Calculated properties

Ti4MoN5 (R-3m) | PET-OMat-S (machine-learned potential) (remark: without LO-TO splitting) | highest zone-center phonon: 562 cm-1
MnAu2 (I4/mmm) | PET-OMat-S (machine-learned potential) (remark: without LO-TO splitting) | highest zone-center phonon: 170 cm-1
Ag3YBr6 (Fm-3m) | MACE-MPA-0 (machine-learned potential) (remark: without LO-TO splitting) | highest zone-center phonon: 200 cm-1
SnSi3 (R3m), +1.5% [11-20] uniaxial strain, lateral dimensions fixed | GGA-PBEsol (remark: without LO-TO splitting) | highest zone-center phonon: 459 cm-1
PbSnSe2 (Pmm2), on the lattice of PbSnS2 | GGA-PBE (remark: without LO-TO splitting) | highest zone-center phonon: 125 cm-1
Al4PAs3 (R3m) | GFN1-xTB (tight binding) (remark: without LO-TO splitting) | highest zone-center phonon: 415 cm-1
Sr3PbF8 (Pm-3m) | SevenNet-0 (machine-learned potential) (remark: without LO-TO splitting) | highest zone-center phonon: 332 cm-1
Ba2NbZrO6 (P4/mmm) | GGA-PBEsol (remark: without LO-TO splitting) | highest zone-center phonon: 648 cm-1
wurtzite cadmium(II) selenide | MACE-MPA-0 (machine-learned potential) (remark: without LO-TO splitting) | highest zone-center phonon: 164 cm-1
MgZnO2 (P3m1), -1% axial strain in the [0001] direction | SevenNet-l3i5 (machine-learned potential) (remark: without LO-TO splitting) | highest zone-center phonon: 510 cm-1
BaAl2TiO6 (Imm2) | SevenNet-0 (machine-learned potential) (remark: without LO-TO splitting) | highest zone-center phonon: 826 cm-1
KO3Cl (R3m), with the lattice vectors of KO3Br | GGA-PBE (remark: doubtful; without LO-TO splitting) | highest zone-center phonon: 874 cm-1 [measured: unstrained KO3Cl (P21/m): highest zone-centre phonon 982 cm⁻¹ (Raman)]
tetragonal rutile tin(IV) oxide | MACE-MPA-0 (machine-learned potential) (remark: without LO-TO splitting) | highest zone-center phonon: 706 cm-1 [measured: highest zone-centre phonon 776 cm⁻¹ (rutile, B2g Raman)]
TaRuCoAl (P4mm) | GGA-PBEsol (remark: without LO-TO splitting) | highest zone-center phonon: 374 cm-1
SbTaO4 (Cmmm) | CHGNet 0.3.0 (machine-learned potential) (remark: without LO-TO splitting) | highest zone-center phonon: 761 cm-1
NiMoP2 (P63/mmc) | MACE-MPA-0 (machine-learned potential) (remark: without LO-TO splitting) | highest zone-center phonon: 300 cm-1
Hf7V (P-6m2) | PET-OMat-S (machine-learned potential) (remark: without LO-TO splitting) | highest zone-center phonon: 221 cm-1
B2 InY (Pm-3m), with the lattice vectors of MgY | GGA-PBEsol (remark: without LO-TO splitting) | highest zone-center phonon: 123 cm-1
ZnTe (F-43m), +1.6% uniaxial strain along [001], other dimensions held | GGA-PBE (remark: without LO-TO splitting) | highest zone-center phonon: 164 cm-1 [measured: unstrained ZnTe (zinc blende, F-43m): highest zone-centre phonon 177 cm⁻¹ (single crystal, 300 K, off-resonance Raman)]
niobium monoarsenide (I4_1md) | rSCAN (remark: without LO-TO splitting) | highest zone-center phonon: 268 cm-1 [measured: highest zone-centre phonon 275 cm⁻¹ (body-centred tetragonal, non-centrosymmetric (C4v), single crystal, 300 K, Raman spectroscopy)]
Rb2SnBr3I3 (Fmm2) | PET-MAD-S 1.6 (machine-learned potential) (remark: without LO-TO splitting) | highest zone-center phonon: 205 cm-1
rutile-type ZrO2 (P42/mnm), +3.6% biaxial strain in the (001) plane, other dimensions held | PET-MAD-S 1.6 (machine-learned potential) (remark: without LO-TO splitting) | highest zone-center phonon: 704 cm-1 [measured: unstrained ZrO2 (monoclinic, P21/c): highest zone-centre phonon 757 cm⁻¹ (highest Raman-active mode, Raman spectroscopy)]
YPbSbI2 (P-6m2) | rVV10 (remark: without LO-TO splitting) | highest zone-center phonon: 227 cm-1
AlBN2 (P-4m2), +1% (110) biaxial strain | GGA-PBEsol (remark: without LO-TO splitting) | highest zone-center phonon: 931 cm-1